- SnGeS₄ (I4̄, #82): DFT-r2SCAN mean electronic relative permittivity 5.200, long-wavelength refractive index (mean over directions) 2.280, birefringence (extraordinary less ordinary index) 0.057
- HfZrCSe (P63mc), on the lattice of HfZrCS: DFT-PBEsol calculated band gap 0.00 eV
- α-Al₄SiC₄, +1.5% equibiaxial strain in (0001): DFT-r2SCAN volume 11.5 Å³ per atom [experiment: unstrained Al4SiC4 (P63mc): volume = 11.20 Å³/atom (298 K, diffraction)]
- Ti3Ni2Ga (P4/mmm): HISS calculated band gap 0.00 eV
- In₃GaAl₂N₆ (P3m1, #156), -1.2% equibiaxial strain in (0001): DFT-HSE06 lowest optical phonon at the zone centre (negative if imaginary) 55.60 cm⁻¹
- TaV2Pd9 (P-3m1): LAK (remark: doubtful: it includes the strain energy of another functional's geometry) energy of mixing from VPd3 and TaPd3 in the Pm-3m structure -73.70 meV/atom
- In₂Ga₃P₂Bi₃ (R3m, #160): WC density of states within about 0.2 eV of the Fermi level 0.106 states/eV per atom
- BaCu₃ (R3̄m, #166), fixed BaPt₃ cell: SOGGA11 density of states within about 0.2 eV of the Fermi level 0.481 states/eV per atom
- Pb₂Sn₂SeSTe₂ (Pm, #6): N12 energy of formation -0.34 eV per atom
- TiNiP (P6₃/mmc, #194): DFT-HSE06 calculated band gap 0.00 eV
- KTaO₃ (KTO) (Amm2, #38): DFT-r2SCAN highest zone-centre vibration of the computed cell 929.3 cm⁻¹
- NaLi2P (Fm-3m): RPA@r2SCAN energy of formation -0.67 eV per atom